Calculated properties

Calculations on Sr2MnSbO6 (space group #87) with DFT-HSE06 yield a highest Γ-point phonon frequency without LO–TO splitting (HSE06) of 787 cm⁻¹, an IR intensity of the strongest mode (HSE06) of 2903 km/mol per formula unit, a ΣI_IR/V (all modes, HSE06) of 70.80 km/mol per Å³ and a fraction of the total IR intensity in the strongest line (HSE06) of 33 %.
In the lab, Mg2Si (Fm-3m) shows a highest zone-centre phonon of 267 cm⁻¹ (at 300 K). With DFT-HSE06, we obtain for Mg2Si (space group Fm-3m) a highest Γ-point phonon frequency without LO–TO splitting (HSE06) of 282 cm⁻¹, an IR intensity of the strongest mode (HSE06) of 2251 km/mol per formula unit, a ΣI_IR/V (all modes, HSE06) of 35.37 km/mol per Å³, a fraction of the total IR intensity in the strongest line (HSE06) of 100 % and a position of the strongest IR peak (HSE06) of 282 cm⁻¹.